BaSnF4 (space group P4/nmm) | PBE0@PBE | calculated direct band gap: 5.170 eV
HfTiGe$_2$Si$_2$ (space group F222), (110) surface, 4.4 Å slab | DFT-PBE | density of states within about 0.2 eV of the Fermi energy: 0.606 states/eV per atom
Ir2GeSi (space group P21), (100) surface, 4.8 Å film | DFT-PBE | mean NN distance: 2.466 Å | slab thickness d between the centres of the outermost atoms: 3.303 Å | closest atom–atom distance: 2.403 Å
RuFe$_2$Ni (space group P4/mmm), (110) surface, 8.4 Å slab | DFT-PBE | density of states within about 0.2 eV of the Fermi energy: 1.455 states/eV per atom | spin polarization ratio near the Fermi energy: 0.86 % | largest atomic spin magnetic moment: 2.920 Bohr magnetons
Si5C4Ge (space group Cm), neutral C vacancy (site 2 of 2), 30-atom cell | AM05 | density of states within about 0.4 eV of the Fermi energy: 0.120 states/eV per atom
PtSe₂Te₂V (space group Cm), 2D form, 2L | PBE+D3(BJ) | vacuum work function: 4.6 eV
2H beta-gallium monoselenide | DFT (LDA) | formation energy: -0.6 eV atom⁻¹; vs lab value: GaSe (P-6m2): formation enthalpy -159 kJ/mol (298 K)
wurtzite-derived zinc silicon nitride | DFT-PBE | average volume per atom: 11 Å³ per atom
wurtzite carborundum, (10-10) surface, 13.4-Å-thick slab passivated with hydrogen | DFT-r2SCAN | excess energy per unit surface area vs. the bulk and free H$_2$ molecules: 0.014 J/m²
rutile-type magnesium difluoride, (001) surface, 10.8 Å slab | DFT-PBEsol | EA: 1.8 eV
WZ aluminium arsenide, (10-10) surface, 7.0 Å slab | DFT-PBE | mean NN distance: 2.429 Å | slab thickness d between the centres of the outermost atoms: 5.193 Å | closest atom–atom distance: 2.386 Å
MgAl (space group P2/m), (001) surface, 7.6 Å slab | EAM (force field) | surface energy: 0.6 J/m²
Zn$_7$CdS$_4$Se$_3$Te (space group Pm) | DFT-PBEsol (remark: doubtful: it includes the strain energy of another functional's geometry) | formation energy: -0.6 eV atom⁻¹
Ti3CN2 (space group Immm), (010) surface, 6.3 Å film | MACE-MPA-0 (machine-learned potential) | surface energy: 1.7 J/m²
MoAl$_5$ (space group P6$_3$22), neutral missing Al atom (site 3 of 3), supercell size: 36 atoms, chemical potential limit: Al-rich | DFT-PBE | defect formation enthalpy ΔH$_f$: 2.0 eV
ScAl$_5$N$_6$ (space group C2/m), C atom occupying a N lattice site (site 2 of 2), 1 in every 18 substituted | DFT-r2SCAN | ΔE$_{sub}$: 4.6 eV